Calculated properties

| Crystal | Symmetry | Case | observed | Functional | Remark | Result |
|---|---|---|---|---|---|---|
| tetragonal Ca₂CdPt₄Ge₃ | P4̄m2 | - | - | revTPSS | - | average volume per atom 19.1 Å³ per atom |
| Mo3S5Se | R3 | - | - | rev-vdW-DF2 | - | average volume per atom 18.6 Å³ per atom |
| EuAg2Si2 | I4/mmm | +0.8% biaxial strain in the (110) plane | - | r2SCAN | - | calculated energy band gap 0.00 eV |
| h-BN | P6₃/mmc | [11̄00] axis strained by -3.6%, remaining dimensions unchanged | BN (hexagonal (layered), P63/mmc): smallest direct gap 6.42 eV (film, 300 K, photocurrent excitation spectroscopy) | GW (G0W0@PBE) | - | calculated minimum vertical band gap 5.319 eV |
| La4Zn2Al | R-3m | - | - | HSE06 | - | near-Fermi-level density of states (DOS, window half-width ≈ 0.2 eV) 0.850 states/eV per atom |
| tetragonal CoIr₂Ni₃Si₆ | P4mm | - | - | MACE-MPA-0 (machine-learned potential) | without LO-TO splitting | highest phonon wavenumber at q = 0 (without LO–TO splitting) 351 cm⁻¹ |
| trigonal HfSnPtS₆ | P3̄1c | - | - | optB86b-vdW | doubtful: it includes the strain energy of another functional's geometry | enthalpy of formation -0.87 eV atom⁻¹ |
| orthorhombic Sc₄S₃ | Cmmm | biaxially strained by -4.5% in the (001) plane | - | r2SCAN | - | longest S bond length in the first coordination shell 2.559 Å; out-of-plane strain normal to (001) 3.554 % |